Calculations on TaSTe (space group F-43m) with GGA-PBE (remark: doubtful) yield an electronic density of states near the Fermi level (within about 0.4 eV) of 0.651 states/eV per atom.

With GGA-PBEsol, we obtain for the (110) surface plane of NiCuSe2S2 (space group P2/m) (d_slab = 11.6 Å) a vacuum work function of 5.0 eV.

Calculations on the (010) surface of Mo3Al (space group Immm) (6.6 Å film) with r2SCAN+rVV10 yield a calculated band-gap energy of 0.0 eV. Experimentally, bulk Mo3Al (Pm-3n) has a band gap of 0 eV (a metal, no gap).

Calculations on a sheet of C (space group R-3m) (2 layers) with r²SCAN (remark: doubtful: so small a gap may close between the k-points) yield a calculated band-gap energy of 0.0 eV. As measured, C (graphene, P6/mmm) has a band gap of 0.0 eV (monolayer).

Calculations on Sb incorporated on the Se sublattice (Sb_Se) (next to 1 Cd, 2 Hg and 1 Zn) in Cd2ZnHgSSe3 (space group Pm) (1 of 12 replaced) with GGA-PBE (remark: doubtful: it includes the strain energy of another functional's geometry) yield a ΔE_sub of 1.7 eV.

Calculations on the (110) surface of SrCaTe2 (space group P4/mmm) (9.7 Å film) with DFT-LDA yield an IP of 4.8 eV.

With GGA-PBEsol, we obtain for Hf substituting for Nb in TaNbC2 (space group P-6m2) (1 in 8) (remark: doubtful) an electronic density of states near the Fermi level (within about 0.4 eV) of 0.369 states/eV per atom.

With SevenNet-l3i5 (machine-learned potential), we obtain for the (11-20) surface plane of TaWN2 (space group P3m1) (d_slab = 4.5 Å) a surface energy of 1.1 J/m2.

Calculations on a neutral Mg monovacancy (V_Mg) (next to 2 In and 10 Mg) in Mg5In (space group P-62m) (36-site supercell, μ_Mg at the Mg-rich limit) with PET-MAD-S 1.6 (machine-learned potential) yield a defect formation enthalpy ΔHf of 0.8 eV.

Calculations on the (10-10) surface plane of chromium(III) fluoride (space group R-3c) (d_slab = 4.3 Å) with r²SCAN yield a maximum local spin moment of 2.394 μB.

With PBEsol+D3(BJ), we obtain for a neutral Cu interstitial in InAl2Sb3 (space group P3m1) (24-atom cell) a calculated energy gap between occupied and unoccupied states of 0.000 eV.

Calculations on Cd incorporated on the Ga sublattice (Cd_Ga) (site 2 of 4) in Ga4N3P (space group P3m1) (1 of 16 replaced) with DFT-LDA yield an electronic density of states near the Fermi level (within about 0.4 eV) of 0.054 states/eV per atom.

With RPBE, we obtain for the (11-20) surface plane of Ga2NAs (space group P3m1) (d_slab = 7.3 Å) a conduction band minimum below the vacuum level of 4.3 eV.

With DFT-LDA, we obtain for TaMoAs2I2 (space group Cm) (remark: doubtful) an electronic density of states near the Fermi level (within about 0.2 eV) of 0.393 states/eV per atom.

Calculations on Al incorporated on the Mn sublattice (Al_Mn) in Mg3MnO4 (space group C2/m) (1 of 6 replaced) with HSE (remark: doubtful: the moment doesn't fit the electron count, so bands are partly filled on this k-mesh) yield a net μ_spin per cell of 5 μB and a maximum local spin moment of 4.211 μB.

Calculations on defect chalcopyrite zinc thiogallate (space group I-4) with r²SCAN yield a length of lattice vector a of 5.306 Å and a lattice parameter c of 10.39 Å. As measured, it has a = 5.274, c = 10.44 Å (defect chalcopyrite, 298 K, structure uncertain).